formula  symmetry  case  method  remark  result  experiment
GaAlNP  No. 156  -  DFT (PBEsol)  -  a-axis lattice constant 3.459 Å; cell length c 5.800 Å; crystallographic density Dx 3.914 g/cm3; mean nearest-neighbour distance 2.058 Å  -
C  Fd-3m  -  HSEsol  -  computed smallest valence-to-conduction band gap at the same k-point 6.986 eV  smallest direct gap 7.3 eV (diamond)
α-NaFeO2-type NaInO₂  -  -  HSE06@PBE  -  computed electronic band gap 3.25 eV  band gap 3.9 eV (rhombohedral delafossite, powder, diffuse reflectance spectroscopy)
hafnium zirconium tantalum sulfide HfZrTa₂S₈  No. 10  -2% uniaxial strain along [010]  PBE+D3(BJ)  -  a-axis lattice constant 6.032 Å; cell length b 3.378 Å; cell length c 11.53 Å; crystallographic density Dx 6.280 g/cm3; mean nearest-neighbour distance 2.478 Å; shortest S–neighbor distance in the first coordination shell 2.467 Å  -
TaVCN  No. 25  +0.75% uniaxial strain along [100]  r2SCAN meta-GGA  -  maximum distance from Ta to its first-shell neighbors 2.246 Å; mean ε_trans -0.123 %  -
cobalt nickel silicide Co₃NiSi₄  No. 146  +3% biaxial strain in the (0001) plane, other dimensions held  GFN1-xTB (tight binding)  -  ΔE vs. the undeformed cell 22.55 meV per atom; average in-plane stress (tensile positive) 9.017 GPa  -
magnesium lead oxide MgPbO₃  No. 161  -  MACE-MPA-0 (machine-learned potential)  -  Voigt–Reuss–Hill shear modulus 64.32 GPa; Young's modulus E in the Hill approximation 164.2 GPa; stiffness matrix element C11 223.4 GPa; stiffness matrix element C12 93.50 GPa; stiffness matrix element C13 73.87 GPa; stiffness matrix element C33 181.3 GPa  -
lithium palladium silicide LiPdSi₂  No. 63  -  optB88-vdW  -  atomic volume 16.6 A^3/atom  -
Sr2ScBiO6  C2/c  -  DFT (PBEsol)  -  ⟨dNN⟩ (Bi site, 6-fold coordination) 2.095 Å  -
ZnSnO3  Cm  -  DFT (PBEsol)  -  enthalpy of formation -1.45 eV per atom  -
Zn₄Te₃S  No. 215  -  HSE06@PBE  -  computed smallest valence-to-conduction band gap at the same k-point 1.955 eV  -
SiWO₅  No. 107  -  r2SCAN meta-GGA  -  atomic volume 14.6 A^3/atom  -
Pt-Ni compound PtNi₂  No. 12  -  MACE-MPA-0 (machine-learned potential)  -  atomic volume 12.7 A^3/atom  -
CsCl-type SiRu  -  -  PET-OMat-S (machine-learned potential)  -  Voigt–Reuss–Hill shear modulus 117.8 GPa; Young's modulus E in the Hill approximation 305.2 GPa; stiffness matrix element C11 493.7 GPa; stiffness matrix element C12 126.0 GPa; stiffness matrix element C44 86.75 GPa  -
Nb₂Ge₃C₅  No. 160  -  LAK  -  electronic density of states near the Fermi level (within about 0.2 eV) 0.325 states/eV per atom  -
titanium niobium silicide TiNbSi₄  No. 22  +1.6% uniaxial strain along [100]  DFT (PBEsol)  -  electronic density of states near the Fermi level (within about 0.2 eV) 0.248 states/eV per atom; ΔE vs. the undeformed cell 3.671 meV per atom; tension-positive uniaxial stress 5.388 GPa  -
Sn2GeSiO8  I-4  -  DFT-LDA  -  atomic volume 10.0 A^3/atom  -
Ge-IV  -  -  r2SCAN meta-GGA  -  atomic volume 21.2 A^3/atom  Ge (Fd-3m): volume 22.63 Å³/atom (298 K, diffraction)
antifluorite Na2Se  Fm-3m  -  DFT (PBEsol)  without LO-TO splitting  highest-frequency Γ mode without LO–TO splitting 179 cm^-1  -
CsAsBr4  Cmmm  -  SCAN  -  computed electronic band gap 1.88 eV  -
Ir-Ni-Cu-Al compound IrNi₂Cu₂Al₅  No. 8  +2% biaxial strain in the (001) plane  DFT (PBE)  -  maximum distance from Al to its first-shell neighbors 3.175 Å; strain perpendicular to the (001) plane -1.281 %  -
barium zirconium antimonide BaZrSb₆  No. 12  -  RPBE  -  electronic density of states near the Fermi level (within about 0.2 eV) 0.280 states/eV per atom  -
BeZnO2  P3m1  -  DFT (PBE)  -  computed smallest valence-to-conduction band gap at the same k-point 2.147 eV  -
gallium aluminum arsenide Ga₂AlAs₃  No. 44  +1.6% uniaxial strain along [010], other dimensions held  DFT (PBEsol)  -  computed electronic band gap 0.46 eV  -
Zn₂HfSiO₆  No. 146  -  MACE-MPA-0 (machine-learned potential)  -  wavenumber of the lowest-lying optical phonon at the Brillouin zone centre (negative if imaginary) 97.86 cm^-1  -
SnSi₇Ge₈  No. 8  -  MACE-MPA-0 (machine-learned potential)  -  compression modulus 71 GPa  -
GeSiO4  C2  -  DFT (PBEsol)  -  atomic volume 15.6 A^3/atom  -
tungsten sulfide WS₂  No. 194  -3% biaxial strain in the (0001) plane, other dimensions held  PBE+D3(BJ)  -  total (electronic + ionic) dielectric constant 11.8  -
hafnium tantalum niobium carbide HfTaNbC₃  No. 156  -  MACE-MPA-0 (machine-learned potential)  -  compression modulus 331 GPa  -
titanium tungsten germanide TiWGe  No. 189  at 6 GPa  DFT (PBE)  -  electronic density of states near the Fermi level (within about 0.2 eV) 0.870 states/eV per atom  -
TiC  P63/mmc  at 10 GPa  r2SCAN meta-GGA  -  D(EF) 0.135 states/eV per atom  -
Ge₂SeTe  No. 8  +1.5% uniaxial strain along [010], other dimensions held  HSE06@PBE  -  computed electronic band gap 0.66 eV  -